ScBiO2Te (space group I4mm) by GW (G₀W₀@PBE) → computed band gap Eg 1.3 eV
ordered Ba0.5Sr0.25Ca0.25TiO3 (space group I4/mmm), ε_biax = -1% in the (110) plane by r2SCAN+rVV10 → strain energy 2.870 meV/atom, mean in-plane stress (negative in compression) -3.869 GPa
cubic SrRuO3 (space group Pm-3m), at 10 GPa by DFT (PBE) → average volume per atom 12 Å³ per atom; vs experimental value: SrRuO3 (Pnma) at ambient pressure: volume 12.08 Å³/atom (diffraction)
In4Ga2P3As3 (space group Cm) by DFT-LDA (remark: doubtful: it includes the strain energy of another functional's geometry) → heat of formation -0.2 eV/atom
BaZnOSe (space group Pm) by PW91 → conduction-band effective mass 0.37 m0
Ti2N2O (space group Cc) by DFT (PBEsol) (remark: doubtful) → directionally averaged hole effective mass (harmonic mean) 1.096 m0
WMoRh3Al7 (space group P312) by DFT-LDA (remark: doubtful: it includes the strain energy of another functional's geometry) → heat of formation -0.4 eV/atom
TiVSiGe (space group Pm), ε_biax = -1.6% in the (010) plane by DFT (PBEsol) → DOS within ~0.2 eV of EF 0.707 states/eV per atom, average Fermi velocity 3.252 10⁵ m/s, strain energy 3.208 meV/atom, mean in-plane stress (negative in compression) -1.919 GPa
ordered Sc0.5In0.25Al0.25N (space group R-3m) by DFT (PBEsol) → directionally averaged hole effective mass (harmonic mean) 0.639 m0, VRH shear modulus G 123.7 GPa, Young's modulus (Voigt–Reuss–Hill average) 310.8 GPa, stiffness matrix element C11 407.4 GPa, stiffness matrix element C12 134.3 GPa
As2SeS2, 2D form, both in-plane lattice constants changed by +2% by BLYP → strain energy 2.493 meV/atom, mean normal membrane stress (tension positive) 0.301 N/m
SnBiSbTe4 (space group I-4m2) by rSCAN (remark: doubtful: it includes the strain energy of another functional's geometry) → heat of formation -0.1 eV/atom
YScAlN3 (space group C2/m), at 3 gigapascals by SCAN → conduction-band effective mass 0.33 m0